r2SCAN+rVV10 predicts that tetragonal PbTiO$_3$ has a mass density of 7.96 g/cm³, an energy relative to the most stable decomposition products of -40 meV/atom and an energy of cohesion of 5.91 eV atom⁻¹. Experiment gives it a density of 7.9 g/cm³ (single crystal). vdW-DF3-opt2 gives Cl2 Nb1 S1 Se1 (space group P$\bar{1}$) an enthalpy of formation of -1.13 eV atom⁻¹. r2SCAN predicts that Li2ZnSiO4 (space group Cmc21) has an enthalpy of formation of -2.48 eV atom⁻¹. HSE06 predicts that Cs2GeF6 (space group Fm-3m) has a calculated bandgap of 8.86 eV. r2SCANh gives Sr2CuO2Br (space group R-3m) a net magnetization of 0.00 μB per atom. r2SCAN gives TmNi2Sn (space group P63/mmc) a cell volume per atom of 16.9 Å^3/atom. r2SCAN predicts that Cd1 K2 N12 (space group I$\bar{4}$2m) has a net magnetization of 0.00 μB per atom. r2SCAN predicts that CuNbO3 (space group R3c) has a mass density of 6.12 g/cm³, an energy relative to the most stable decomposition products of 77 meV/atom and an energy of cohesion of 5.87 eV atom⁻¹. r2SCAN linear response gives F6 Ni1 Pd1 Rb2 (space group P4/mmm) (transition: Néel) a Weiss constant θ from linear-response J$_{ij}$ of -668 K, a width of the magnon spectrum calculated by linear response of 266 meV and a spin-wave velocity (linear response) of 75.3 km s⁻¹. r2SCAN+U gives Br4 Mo1 Tl2 (space group P4/mmm) a mass density of 5.45 g/cm³ and an energy relative to the most stable decomposition products of 35 meV/atom. the RPA on formation and cohesion (on PBEsol's orbitals) predicts that As1 C1 Ti2 (space group P6$_3$/mmc) (remark: from hcp Ti and grey As) has a RPA formation energy of -0.96 eV atom⁻¹. r2SCAN+U predicts that Al1 Cr1 O6 Sb1 (space group P4$_2$nm) has an enthalpy of formation of -2.28 eV atom⁻¹. HSE06 predicts that Cd1 F2 (space group P4$_2$/mnm) has a calculated lowest direct bandgap of 4.98 eV and a mass density of 5.37 g/cm³. Measurements on Cd1 F2 (Fm-3m) find a smallest direct gap of 8.4 eV and a density of 6.33 g/cm³ (298 K). r2SCAN gives Ca1 Li2 O4 Si1 (space group I$\bar{4}$2m) a clamped-ion permittivity ε$_∞$ computed with the r2SCAN functional of 2.89. r2SCAN gives Ba2AgTeO6 (space group I4/mmm) a mass density of 6.87 g/cm³ and an energy of cohesion of 4.50 eV atom⁻¹. the RPA on formation and cohesion (on PBEsol's orbitals) gives Cs1 N2 V1 (space group Cmce) a RPA formation energy of -0.70 eV atom⁻¹ and a cohesive energy in the random-phase approximation of 4.53 eV atom⁻¹. PBE gives MgZrCo4 (space group F-43m) a mass density of 7.25 g/cm³, an energy relative to the most stable decomposition products of -44 meV/atom, an energy of cohesion of 4.86 eV atom⁻¹ and a DOS(E$_F$) of 1.16 per eV per atom. r2SCAN+U gives LiFeO2 (space group Pnma) a calculated bandgap of 1.88 eV. HSE06 predicts that Cu1 Eu1 Sc1 Te3 (space group Cmcm) has a largest local moment of 6.96 Bohr magnetons and a saturation magnetisation μ_0M_s of 0.49 T. r2SCAN gives Cs1 Ni2 Te2 (space group I4/mmm) a largest local moment of 0.53 Bohr magnetons, a saturation magnetisation μ_0M_s of 0.00 T, an absolute spin polarisation at the Fermi level of 0.0 % and an energy change from FM to the most stable non-FM ordering of -9 meV per magnetic atom. r2SCAN+rVV10 predicts that SnGeSi2S8 (space group P-4) has a cell volume per atom of 23.5 Å^3/atom. r2SCAN gives B1 Nb1 Pt1 (space group Pnma) a mass density of 12.89 g/cm³, an energy relative to the most stable decomposition products of 135 meV/atom, an energy of cohesion of 6.74 eV atom⁻¹ and a DOS(E$_F$) of 0.19 per eV per atom. r2SCAN gives Cu1 Sc1 Si2 (space group P4/nmm) an enthalpy of formation of -0.40 eV atom⁻¹. r2SCAN+rVV10 predicts that paramelaconite (Cu$_4$O$_3$) has a largest local moment of 0.58 Bohr magnetons, a saturation magnetisation μ_0M_s of 0.00 T and an energy change from FM to the most stable non-FM ordering of -31 meV per magnetic atom. Measurements on Cu4O3 (I41/amd) find an ordered moment of 0.46 μB (for Cu, on Cu²⁺, the only magnetic site, by neutron diffraction, on a natural single crystal). r2SCAN gives LuMgNi2As2 (space group P63/mmc) a net magnetization of 0.00 μB per atom. PBE predicts that L12 CoPd$_3$ has a cell volume per atom of 14.4 Å^3/atom. r2SCAN+rVV10 predicts that Be2 Cs1 K1 O3 (space group C2/m) has a cell volume per atom of 16.8 Å^3/atom. HSE06 predicts that ordered Rb$_{0.5}$Na$_{0.5}$SiH$_3$ (space group R$\bar{3}$) has a calculated bandgap of 3.56 eV. r2SCAN predicts that Au4 Gd1 Pt1 (space group R3m) has a net magnetization of 1.21 μB per atom. r2SCAN gives Ca1 Mg2 Ni9 (space group R$\bar{3}$m) a cell volume per atom of 13.1 Å^3/atom. r2SCAN+rVV10 gives NaCd2InTe4 (space group I-4) a cell volume per atom of 36.0 Å^3/atom. HSE06 gives Li1 Mg1 Pd1 Sb1 (space group F$\bar{4}$3m) a mass density of 6.30 g/cm³ and an energy relative to the most stable decomposition products of 50 meV/atom.